Calculated properties

With PBE+D3(BJ), we obtain for ordered Hf0.8Ti0.2S2 [C2/m, monoclinic] a me* of 0.76 m_0. With PBE+D3, we obtain for a neutral V_Cl center (next to 6 K) in ordered Cs0.25K0.75Cl [Pm-3m, cubic] (supercell size: 32 atoms, reference: pure elements) (remark: doubtful: it includes the strain energy of another functional's geometry) an E_f of 4.7 eV. Calculations on a neutral V_W center in a sheet of ordered Mo0.5W0.5S2 (supercell size: 36 atoms, reference: pure elements) with PBE (remark: doubtful: it includes the strain energy of another functional's geometry) yield an E_f of 7.0 eV. Calculations on SiC4 [R3m, rhombohedral] with PBE yield a lattice parameter a of 2.777 Å and a c of 34.17 Å. With PET-OMAD-S (machine-learned potential), we obtain for the (11-20) surface of Pb2SSe [R-3m] (8.5 Å film) a γ_surf of 0.3 J m⁻². With rSCAN, we obtain for the wurtzite AlP (11-20) surface [P6_3mc, hexagonal] (film 11.7 angstroms in thickness) (remark: doubtful: it includes the strain energy of another functional's geometry) a γ_surf of 0.9 J m⁻². With PBE+D3(BJ), we obtain for an I_S center in SbTaS2Se2 [P-6m2, hexagonal] (x_I = 12.5%) a DOS within ~0.4 eV of EF of 0.537 states/eV per atom. Calculations on the AlNbTiC (11-20) surface [P-6m2, hexagonal] (film 7.6 angstroms in thickness) with PBEsol yield an average distance from each atom to its closest neighbor of 2.239 Å, a distance between the top and bottom atomic planes of the slab of 6.054 Å and a minimum interatomic distance of 2.015 Å. With PBE, we obtain for a W_Ta center in ordered LiTa0.5Nb0.5S3 [Pmc2_1, orthorhombic] (1 out of 4) a lattice parameter a of 3.452 Å, a unit cell dimension b of 15.32 Å, a c of 7.842 Å, an average bond length at the dopant site (6 nearest neighbors) of 2.430 Å and a change in cell volume per atom of -0.896 %. With PBE+D3(BJ), we obtain for a Bi_S center (site 6 of 8) in Mo2WNbS8 [P1, triclinic] (1 out of 16) (remark: doubtful: the average over energy may be far from the value at the Fermi level itself, and can even change the other way) a DOS within ~0.4 eV of EF of 0.246 states/eV per atom. With PW91, we obtain for the Mg2AsI (11-20) surface [R3m, rhombohedral] (film 8.9 angstroms in thickness) (remark: doubtful: it includes the strain energy of another functional's geometry) a γ_surf of 0.3 J m⁻². Calculations on a neutral Cu_i center in beta-Ge3N4 [P6_3/m, hexagonal] (in the germanium-rich limit, using a cell of 28 atoms) with LDA yield an E_f of 3.2 eV. With r2SCAN, we obtain for a film with its surfaces parallel to the (001) planes of NiTiSi2 (film thickness ~10 Å, plane indexed on the ordered lattice) a DOS within ~0.2 eV of EF of 0.569 states/eV per atom. With WC, we obtain for a Pb_Fe center (6-fold site) in Fe2BiTiO6 [R3, rhombohedral] (1 out of 8) (remark: not the ground state) a DOS within ~0.4 eV of EF of 0.343 states/eV per atom, a spin polarisation near the Fermi level of -82.68 %, a M_tot per cell of 32 μ_B and a largest atomic spin magnetic moment of 3.791 μ_B. With RPBE, we obtain for a film with its surfaces parallel to the (100) planes of Ga2O3 (around 12 angstroms thick, outermost gallium swapped out for indium) an electron affinity of 4.2 eV. With GFN1-xTB (tight binding), we obtain for a S_Se center (site 2 of 4) in 4Ha-NbSe2 (1 out of 24) a DOS within ~0.4 eV of EF of 1.056 states/eV per atom. With LDA, we obtain for WSSe [R3m] a calculated minimum direct band gap of 1.794 eV. Experiment gives WSSe (alloy, P63/mmc) an optical gap of 1.77 eV (1 layer, micro-photoluminescence peak). Calculations on SnSiTe [P4/nmm, tetragonal] with r2SCAN+rVV10 yield a DOS within ~0.4 eV of EF of 0.374 states/eV per atom. With WC, we obtain for the RuW (11-20) surface [R-3m, rhombohedral] (film 8.3 angstroms in thickness) (remark: doubtful: it includes the strain energy of another functional's geometry) a γ_surf of 3.0 J m⁻². With PBE+D4, we obtain for the ordered In0.5Al0.5N (11-20) surface [P3m1, trigonal] (film 5.0 angstroms in thickness) an ionization potential (IP) of 5.1 eV. With MACE-MPA-0 (machine-learned potential), we obtain for NiCoFe2 [P4/mmm, tetragonal] an average volume per atom of 12 Å³/atom. With PBEsol, we obtain for CdPbS2 [Pmn2_1, orthorhombic] an average volume per atom of 24 Å³/atom. Calculations on α-SnS with HSE06@PBE yield a calculated largest Eg near the Fermi energy of 1.345 eV and a calculated ε(lowest unoccupied) − ε(highest occupied) of 1.345 eV. As measured, SnS (Pnma) has a band gap of 1.08 eV (300 K, optical absorption). Calculations on the zinc-blende InP (110) surface (film 12.6 angstroms in thickness) with PBE yield an ionization potential (IP) of 5.2 eV. In the lab, the (110) surface of InP (F-43m) shows an ionisation energy of 5.77 eV (single crystal, (110) face, 1x1 surface).